Ti4CN3 [R-3m], (11-20) surface, 6.0 Å film by DFT (LDA) (remark: doubtful: it includes the strain energy of another functional's geometry) -> surface energy 3.48 J/m2
MoAsF [R3m] by HSE03 -> calculated minimum direct band gap 1.952 eV
defect stannite ZnIn₂Se₄, (101) surface plane, 5.1 Å film by DFT-PBEsol -> surface energy 0.35 J/m2
LaYO₃ [R32], (101̄0) surface plane, 3.5 Å film by DFT-r2SCAN -> mean nearest-neighbour distance 2.173 angstrom, extent of the slab's atomic coordinates along the surface normal 3.242 angstrom, separation of the closest pair of atoms 2.095 angstrom
PbCdSSe [P3m1] by DFT-r2SCAN -> harmonic average of the effective mass of holes over crystal directions 0.540 mₑ
TiGe₃O₈ [C2/m], N replacing O (site 2 of 3), 6.25% N by DFT-PBEsol -> net spin magnetization integrated over the cell 1 μ_B
tetragonal SrTiO₃ [I4/mcm], (100) surface plane, 11.1 Å film by DFT-HSE06 -> electron affinity χ 3.18 eV [measured: SrTiO3 (perovskite, Pm-3m): electron affinity 4.1 eV (single crystal)]
NbWSe2Te2 [P-6m2] by rev-vdW-DF2 (remark: doubtful) -> density of states within about 0.4 eV of the Fermi energy 0.501 states/eV per atom
Na₃Ag₂F₅ [Immm] by HSE06@PBE -> calculated minimum direct band gap 3.288 eV
Hf4PtS8Se2, sheet by DFT-PBE -> ionisation energy 5.91 eV
LaIrSi₃ [I4mm], neutral Ir-on-Si antisite defect (5-fold site), 25-atom cell, from the pure elements by BLYP (remark: doubtful: it includes the strain energy of another functional's geometry) -> ΔEf -0.80 eV
CoPd2Ni [Pmmm], (110) surface, 8.5 Å film by DFT (LDA) -> density of states within about 0.2 eV of the Fermi energy 1.476 states/eV per atom, near-EF spin polarization -69.70 %, maximum local spin moment 1.922 μ_B
orthorhombic MgSiN2 [Pna21], (010) surface, 13.0 Å film by HSE06@PBE -> calculated minimum direct band gap 4.454 eV [measured: MgSiN2 (Pna21): smallest direct gap 6.35 eV (film, optical transmittance)]
InAlN₂ [I4̄2d], (110) surface plane, 8.4 Å film by PBE0@PBE -> ionisation energy 6.43 eV
ZrTiSi₄ [Amm2] by DFT-PBE (remark: doubtful: it includes the strain energy of another functional's geometry) -> formation enthalpy -0.60 eV atom⁻¹
Ta₃Nb₃As₂P₄ [Cm] by DFT-r2SCAN (remark: doubtful: it includes the strain energy of another functional's geometry) -> formation energy referenced to the Cm phases of Nb₃AsP₂ and Ta₃AsP₂ -2.297 meV atom⁻¹
HfNi, (001) film, about 10 Å thick, with Ti for the outermost Hf by PBE+SOC -> work function φ 3.47 eV
CaSiGe [R3m], (112̄0) surface plane, 9.7 Å film by r2SCAN+D3(BJ) (remark: doubtful: the gap is so narrow that the bands may be crossed or inverted) -> calculated minimum direct band gap 0.283 eV
BaSe₂ [C2/c], (010) surface plane, 9.6 Å film by r2SCAN+D3(BJ) -> calculated energy band gap 1.19 eV
Th₂N₂BrCl [P2₁/m] by HSEsol -> calculated largest Eg near the Fermi energy 3.599 eV, calculated occupied-unoccupied gap 3.599 eV
In₂PSb [P4̄m2], neutral vacancy on the P sublattice, 32-atom cell, from the pure elements by MACE-MPA-0+D3(BJ) (machine-learned potential) -> ΔEf 1.22 eV
t-Te, (0001) surface plane, 7.9 Å film by PET-OMat-S (machine-learned potential) -> surface energy 0.43 J/m2
L1₂-ordered AgPt₃ by EAM (force field) -> Voigt–Reuss–Hill shear modulus 64.89 GPa, VRH-averaged elastic modulus E 179.6 GPa, mixing enthalpy (reference states: Pt and Ag, both in space group Fm3̄m) 137.7 meV atom⁻¹, Poisson's ratio (Voigt–Reuss–Hill average) 0.384, longitudinal wave velocity of the polycrystalline aggregate 4.245 km s⁻¹, polycrystalline shear wave velocity 1.843 km s⁻¹
Ta2NbSi6 [C222], neutral Si-on-Ta antisite, 36-atom cell, from the pure elements by DFT-r2SCAN -> ΔEf 4.82 eV